compound & symmetry & system & method & result & measured \\
\hline
spinel MnCr$_2$S$_4$ & Fd-3m, cubic & - & DFT (r2SCAN) & maximum magnetic moment on an individual atom 4.14 μ_B; saturation magnetic polarisation J$_s$ 0.54 T; magnetic energy difference ΔE = E$_{other}$ − E$_{FM}$ (lowest-energy other order) -5 meV per magnetic atom & ordered moment 4.7 μB (powder, for Mn, 4.2 K, neutron diffraction), net moment 0.176 μB/atom (roughly, in a non-collinear structure of the Yafet–Kittel type, at 1.8 K, by SQUID magnetometry, on a single crystal) \\
La3RhO6 & R-3 & - & DFT (r2SCAN) & total magnetic moment per atom 0.00 μB/atom & - \\
orthorhombic perovskite SrMoO$_3$ & Imma, orthorhombic & - & DFT (r2SCAN) & crystal elongation from the Wulff construction 1.01; flatness of the Wulff construction 1.01; percentage area of the main crystallographic form in the equilibrium habit 29 %; weighted surface energy γ̄ (Wulff shape) 1.401 J m⁻²; nanoparticle formation energy (size 5 nm) -2.499 eV atom⁻¹; sphericity (Wulff construction) 0.96 & - \\
CsAlO$_2$ & Fd-3m, cubic & - & DD-RSH-CAM with spin-orbit coupling & offset of the lowest direct gap above the band gap calculated with DD-RSH-CAM 0.00 eV & - \\
Na$_2$Sn(OH)$_6$ & P-3, trigonal & - & r2SCAN+rVV10 & G-modulus 24 GPa; Young's modulus (Y) 59 GPa & - \\
BaPtAuSn2 & P4/nmm & (201) surface & DFT (r2SCAN) & WF 3.49 eV & - \\
Y$_{31}$TcAg$_{32}$ & Im-3m, cubic & - & DFT (r2SCAN) & calculated density 6.96 g/cm3; energy above the convex hull of competing phases 30 meV atom⁻¹; cohesive energy 3.82 eV atom⁻¹; electronic density of states at the Fermi level N(E$_F$) 0.62 per eV per atom & - \\
HfTiN$_2$ & R-3m, rhombohedral & N$_\text{i}$ & DFT (r2SCAN) & single-atom nitrogen binding energy in the host -3.59 eV; volume occupied by a single inserted N atom 12.7 Å3; change in the cell's net magnetic moment due to a single nitrogen interstitial 0.00 μ_B & - \\
Cd$_4$TeS$_3$ & P-43m, cubic & - & hybrid DFT (HSE06) & computed band gap 1.63 eV & - \\
(110)-oriented stannite CuZn$_2$GaSe$_4$ surface & - & - & r2SCAN+rVV10 & electron affinity (semilocal DFT) 4.29 eV; VBM depth below vacuum (semi-local functional) 5.35 eV & - \\
YNbO$_2$(SeO$_3$)$_2$ & Cmce, orthorhombic & - & DFT (r2SCAN) & total magnetic moment per atom 0.00 μB/atom & - \\
RbSbS$_2$ & P-1, triclinic & - & r2SCAN+rVV10 & calculated density 3.85 g/cm3; energy above the convex hull of competing phases -29 meV atom⁻¹; cohesive energy 3.32 eV atom⁻¹ & - \\